{"compound": "AlZnSbTe", "space_group": "Pmm2, no. 25", "method": "r²SCAN", "ΔHf [eV per atom]": -0.38}
{"compound": "Ga₃CoSm₂", "space_group": "Pmm2, no. 25", "method": "r²SCAN+rVV10", "ΔHf [eV per atom]": -0.57}
{"compound": "In₂TeS₄", "space_group": "Pnna, no. 52", "method": "r²SCAN+rVV10", "ΔHf [eV per atom]": -0.38}
{"compound": "Ni₃ScSi₂", "space_group": "C2/m, no. 12", "method": "r²SCAN", "ΔHf [eV per atom]": -0.76}
{"compound": "Dy5InGe2", "space_group": "I4/mcm", "method": "r²SCAN", "ΔHf [eV per atom]": -0.79}
{"compound": "kesterite SnZnCu₂Se₄", "space_group": "I4̄, no. 82", "method": "r²SCAN", "ΔHf [eV per atom]": -0.47, "experimental value": "formation enthalpy -392 kJ/mol, or -0.5079 eV/atom (calorimetry of direct synthesis from the elements)"}
{"compound": "Nb2Co3Ge", "space_group": "P63/mmc", "method": "r²SCAN+rVV10", "ΔHf [eV per atom]": -0.26}
{"compound": "BaCa3Ti8F40", "space_group": "Cm", "method": "PBE0", "ΔHf [eV per atom]": -3.71}
{"compound": "rock-salt ScS", "space_group": "Fm-3m", "method": "r²SCAN", "ΔHf [eV per atom]": -2.11, "experimental value": "formation enthalpy -2.14 eV/atom (NaCl type, 298 K)"}
{"compound": "Au₂Pd₃Sc", "space_group": "Cmmm, no. 65", "method": "r²SCAN", "ΔHf [eV per atom]": -0.65}
{"compound": "AlB2-type TaB₂", "space_group": "P6/mmm, no. 191", "method": "r²SCAN+rVV10", "ΔHf [eV per atom]": -0.70, "experimental value": "formation enthalpy -189 kJ/mol (at 298 K, by fluorine bomb calorimetry)"}
{"compound": "Pr2Sn2O7", "space_group": "Fd-3m", "method": "r²SCAN+rVV10", "ΔHf [eV per atom]": -2.84}